Calculated properties

Calculations on La1 Mg2 Sr1 (space group #225) with PBEsol yield a formation energy per atom of -0.04 eV per atom.

Calculations on H1 Ir1 S2 (space group #31) with rev-vdW-DF2 yield a formation energy per atom of -0.34 eV per atom.

In experiments on Mo2 N1 (phase not stated), the band gap is 0 eV (a metal, no gap). With N12-SX, we obtain for Mo2 N1 (space group #136) a calculated band-gap energy of 0.00 eV.

Experiment gives In5P2As3 (alloy, F-43m) a band gap of 0.79 eV (film, 77 K, photoluminescence). Calculations on In5P2As3 (space group I-4m2) with B3PW91 yield a calculated band-gap energy of 0.81 eV.

Calculations on S2 Se2 Te2 Ti1 W2 (space group #156) with rev-vdW-DF2 yield a formation energy per atom of -0.61 eV per atom.

With HSE06, we obtain for Cd2 Se5 Sn2 Zn1 (space group #160) (at a pressure of 4.5 GPa) a calculated band-gap energy of 0.00 eV.

With r2SCAN, we obtain for ordered Cd₀.₂₅Mg₀.₅Zn₀.₂₅S (space group #156) an elastic-constant Debye temperature T_D of 304.6 K.

When unstrained MgTe (F-43m) is measured, the band gap is 3.67 eV (2 K). With revPBE0, we obtain for MgTe (space group F-43m) (-3% uniaxial strain along [111]) a calculated band-gap energy of 3.92 eV.

Calculations on Co4 In1 Sc5 (space group #123) with LDA (remark: doubtful) yield an elastic stiffness coefficient c44 of 54.40 GPa, a Poisson's ratio (Voigt–Reuss–Hill average) of 0.306, a longitudinal sound velocity v_l (polycrystalline) of 5.523 km/s, a speed of sound (shear waves, polycrystal) of 2.920 km/s and an elastic-constant Debye temperature T_D of 390.7 K.

With LDA, we obtain for Cu1 In1 Sn1 (space group #216) (+2% [100] uniaxial strain) a DOS within ~0.2 eV of E_F of 0.366 states/eV per atom and a Fermi velocity averaged over the Fermi surface of 11.75 10⁵ m/s.

With PBEsol, we obtain for As1 Ga6 P3 Sb2 (space group #156) an elastic stiffness coefficient c44 of 35.21 GPa, a Poisson's ratio (Voigt–Reuss–Hill average) of 0.248, a H_V (empirical estimate) of 6.109 GPa, a longitudinal sound velocity v_l (polycrystalline) of 4.945 km/s, a speed of sound (shear waves, polycrystal) of 2.863 km/s and an elastic-constant Debye temperature T_D of 331.4 K.

Calculations on Co1 Ni5 Pt1 (space group #160) with MACE-MPA-0 (machine-learned potential) yield an elastic stiffness coefficient c44 of 80.37 GPa, a Poisson's ratio (Voigt–Reuss–Hill average) of 0.308, a longitudinal sound velocity v_l (polycrystalline) of 5.559 km/s, a speed of sound (shear waves, polycrystal) of 2.928 km/s and an elastic-constant Debye temperature T_D of 426.8 K.

With PBEsol, we obtain for Co3 Cr2 (space group #139) a cell length a of 2.440 angstrom, a c-axis length of 17.33 angstrom, a mass per unit volume of 9.035 g/cm³, an average nearest-neighbor distance of 2.440 angstrom, a shortest center-to-vertex distance in the Cr coordination polyhedron of 2.440 angstrom and a distance from Cr to its farthest first-shell neighbor of 2.451 angstrom.

With PET-MAD-S 1.6 (machine-learned potential), we obtain for Be1 Cd1 Pb2 Sn4 Te8 (space group #69) a formation energy per atom of -0.28 eV per atom.

With PBEsol, we obtain for Cu1 Ga1 Hg2 S1 Se3 (space group #8) a calculated band-gap energy of 0.00 eV.

In the lab, CaMoO4 (I41/a) shows a bulk modulus of 83 GPa. With r2SCAN, we obtain for powellite (CaMoO₄) a K_0 of 85 GPa.

Calculations on Ba2OTe (space group P4/nmm) (-3% biaxial strain in the (001) plane, other dimensions held) with rSCAN yield a median of the optical transition energies of 6.011 eV.

Calculations on As2 Se4 Sn1 Te1 (space group #1) with evGW0@r²SCAN yield a calculated band-gap energy of 1.62 eV.

Calculations on Au1 H1 Se1 (space group #2) with r²SCAN+D3(BJ) yield a calculated band-gap energy of 0.00 eV.

With r²SCAN+D3(BJ), we obtain for Sn4SeS5Te2 (space group P1) an average volume per atom of 26.0 Å^3/atom.

With TM, we obtain for ordered SrS₀.₂₅Se₀.₇₅ (space group #65) (remark: doubtful) a conduction-band effective mass of 0.39 m_e.

With r2SCAN, we obtain for Fe2 La4 Os1 Rh1 Si8 (space group #8) a DOS within ~0.4 eV of E_F of 0.465 states/eV per atom.

Calculations on Ge2 Ir1 Pd2 Si1 Ti3 (space group #38) with SevenNet-l3i5 (machine-learned potential) (remark: without LO-TO splitting) yield a highest phonon wavenumber at q = 0 (without LO–TO splitting) of 357 1/cm.

With PBEsol, we obtain for C3 Cr2 Lu2 (space group #12) ((100)-plane biaxial strain: +0.8%) a strain energy E_s of 1.147 meV/atom and a mean in-plane stress (negative in compression) of 1.839 GPa.

Calculations on Mg2 N4 Sn1 Zr1 (space group #10) with PET-OMat-S (machine-learned potential) yield an average volume per atom of 11.6 Å^3/atom.

Calculations on Mg1 Sb1 Sr1 (space group #139) (fixed CaMgSb cell) with BEEF-vdW yield a DOS within ~0.2 eV of E_F of 0.252 states/eV per atom.

Calculations on NbNi5 (space group F-43m) (at 1.5 GPa) with PBEsol yield a DOS within ~0.2 eV of E_F of 0.752 states/eV per atom.

Calculations on Ag3Cu2NiSn2 (space group R3m) (at 16 GPa) with r2SCAN yield a DOS within ~0.2 eV of E_F of 0.281 states/eV per atom.

Calculations on Ga2 Pd3 Sn1 Sr3 (space group #8) with PBEsol yield a DOS within ~0.4 eV of E_F of 0.458 states/eV per atom and an E − E(Amm2 ordering) of -3.787 meV/atom.

With r2SCAN, we obtain for Al1 Au4 Zn2 (space group #139) ((001)-plane biaxial strain: +0.8%) a cell length a of 6.056 angstrom, a c-axis length of 6.530 angstrom, a mass per unit volume of 13.11 g/cm³, an average nearest-neighbor distance of 2.692 angstrom, a shortest center-to-vertex distance in the Zn coordination polyhedron of 2.692 angstrom and a distance from Zn to its farthest first-shell neighbor of 2.692 angstrom.

Calculations on Y2Re2CSi2 (space group C2/m) with PBEsol yield an average volume per atom of 16.7 Å^3/atom.

Calculations on ordered TiCo₂Ga₀.₅Al₀.₅ (space group #123) (P4/mmm-type order, 100% pairs of dissimilar atoms) with PBEsol yield a calculated band-gap energy of 0.00 eV.